vdW-DF predicts that Na<sub>2</sub>MgSnBr<sub>6</sub> (R3) has a calculated minimum vertical band gap of 3.195 eV.

PET-OMat-S (machine-learned potential) predicts that HfV<sub>3</sub>C<sub>4</sub> (Pmm2) has a bulk modulus B<sub>0</sub> of 183 GPa.

DFT-PBEsol predicts that GeHfO<sub>3</sub> (R3m) has a static ε<sub>r</sub> of 15.2.

DFT-PBEsol gives VRhGa (I4mm) a heat of formation of -0.45 eV per atom.

DFT (r2SCAN) predicts that Mg<sub>2</sub>Hg<sub>2</sub>Se<sub>3</sub>Te (R3m) has a heat of formation of -0.76 eV per atom.

DFT (r2SCAN) predicts that LaYAl<sub>2</sub> (P4/mmm) has a heat of formation of -0.43 eV per atom.

HISS predicts that YNbO<sub>4</sub> (Cmcm) has a calculated electronic band gap of 6.67 eV. When YNbO4 (C2/c) is measured, the band gap is 4.1 eV.

r²SCAN+rVV10 gives Au5InSb (P4/mmm) an atomic volume of 19.9 Å³ per atom.

DFT-PBEsol predicts that MgWRh<sub>2</sub> (P4/mmm) (+4.5% isotropic strain within the (100) plane) has a mean density of states in a window of roughly ±0.2 eV centred on E<sub>F</sub> of 0.690 states/eV per atom and a ⟨σ<sub>∥</sub>⟩ (tension positive) of 12.60 GPa.

hybrid DFT (HSE06) predicts that Pd4Si3Ge (Pm) has an atomic volume of 15.0 Å³ per atom.

SevenNet-0 (machine-learned potential) predicts that CsRbLa<sub>2</sub>O<sub>4</sub> (P-6m2) (-1.5% isotropic strain within the (0001) plane) has an atomic volume of 20.3 Å³ per atom.

DFT (LDA) predicts that NaInTe<sub>2</sub> (C2) has a m<sub>h</sub>* (harmonic average over directions) of 0.280 m₀.

r²SCAN+D3(BJ) gives InGaBi<sub>2</sub>S<sub>2</sub> (Cm) an effective mass of electrons of 0.18 m₀.

hybrid DFT (HSE06) predicts that Ta<sub>2</sub>W<sub>2</sub>Nb (C2/m) has a calculated electronic band gap of 0.00 eV.

TM gives TaB<sub>2</sub> (Pmmn) a calculated electronic band gap of 0.00 eV. When TaB2 (P6/mmm) is measured, the band gap is 0 eV (metallic, no gap).

TASK predicts that Cu<sub>2</sub>MnGeS<sub>2</sub>Te<sub>2</sub> (Fmm2) has a calculated electronic band gap of 0.53 eV.

DFT-PBEsol gives CsLi<sub>2</sub>P (Pmmn) a calculated minimum vertical band gap of 0.969 eV.

DFT (r2SCAN) predicts that vacancy-ordered double perovskite Cs<sub>2</sub>ZrBr<sub>6</sub> (Fm-3m) (using the Rb<sub>2</sub>ZrBr<sub>6</sub> cell parameters) (remark: without LO-TO splitting) has an ω<sub>max</sub>(Γ) of 228 cm-1.

hybrid DFT (HSE06) gives W<sub>2</sub>Nb<sub>2</sub>S<sub>4</sub>TeSe<sub>3</sub> (Pm) a mean density of states in a window of roughly ±0.4 eV centred on E<sub>F</sub> of 0.273 states/eV per atom.

DFT (r2SCAN) gives Nb3Au2 (I4/mmm) (+1.5% uniaxial strain along [100]) a lattice parameter c of 15.23 angstrom, a calculated density of 12.58 g/cc, a mean nearest-neighbour distance of 2.849 angstrom, a shortest Au–neighbor distance in the first coordination shell of 2.847 angstrom, a first-shell Au bond distance (max.) of 3.453 angstrom and a ⟨ε<sub>⊥</sub>⟩ of -0.555 %. In the lab, unstrained Nb3Au2 (I4/mmm) shows a = 3.38, c = 15.18 Å (diffraction).

DFT (r2SCAN) gives CoInSi (P2<sub>1</sub>/m) (+1% isotropic strain within the (010) plane) a lattice constant a of 4.672 angstrom, a b-axis lattice constant of 3.915 angstrom, a lattice parameter c of 5.341 angstrom, a calculated density of 7.196 g/cc, a mean nearest-neighbour distance of 2.412 angstrom and a shortest Si–neighbor distance in the first coordination shell of 2.289 angstrom.

r²SCAN+D3(BJ) gives BeZn<sub>3</sub>Te<sub>4</sub> (I-42m) (+1% isotropic strain within the (001) plane) a calculated minimum vertical band gap of 2.247 eV.

hybrid DFT (HSE06) gives Cd<sub>3</sub>Ga<sub>3</sub>Sb<sub>3</sub>SeS<sub>2</sub> (Cm) an atomic volume of 27.8 Å³ per atom.

PET-OMat-S (machine-learned potential) predicts that Sc2AgGa3 (Pmm2) (at 4 GPa) has an atomic volume of 17.6 Å³ per atom.

r²SCAN+rVV10 gives Ti3Mo2Si2C7 (R3m) (-2.25% biaxial strain in the (0001) plane) an E<sub>strain</sub> of 13.47 meV atom⁻¹ and a ⟨σ<sub>∥</sub>⟩ (tension positive) of -8.389 GPa.

hybrid DFT (HSE06) predicts that VGeP (I4mm) has a calculated electronic band gap of 0.00 eV.

SevenNet-0 (machine-learned potential) gives Ge<sub>5</sub>Si<sub>2</sub>C (P3m1) (under uniaxial strain of +0.75% in the [11-20] direction) a lowest q = 0 optical phonon frequency ν<sub>opt</sub> (minus sign if imaginary) of 48.30 cm-1.

r²SCAN+D3(BJ) gives laitakarite (Bi<sub>4</sub>Se<sub>3</sub>) (R-3m) (+2% isotropic strain within the (0001) plane) an E<sub>strain</sub> of 5.409 meV atom⁻¹ and a ⟨σ<sub>∥</sub>⟩ (tension positive) of 1.399 GPa.

DFT-PBEsol predicts that CuAlSnSe<sub>4</sub> (I-4) (-2% isotropic strain within the (001) plane) has an atomic volume of 23.7 Å³ per atom.

hybrid DFT (HSE06) gives Ba<sub>4</sub>Sr<sub>2</sub>Te<sub>3</sub>S<sub>3</sub> (Cm) a formation energy referenced to the P-3m1 phases of Ba<sub>2</sub>SrS<sub>3</sub> and Ba<sub>2</sub>SrTe<sub>3</sub> of 61.25 meV atom⁻¹.

DFT (r2SCAN) predicts that Hf<sub>2</sub>W<sub>2</sub>N<sub>3</sub> (Imm2) has a mean density of states in a window of roughly ±0.2 eV centred on E<sub>F</sub> of 0.483 states/eV per atom.

DFT (r2SCAN) predicts that MgCd<sub>2</sub>ZnO<sub>4</sub> (R3m) has a m<sub>h</sub>* (harmonic average over directions) of 0.661 m₀.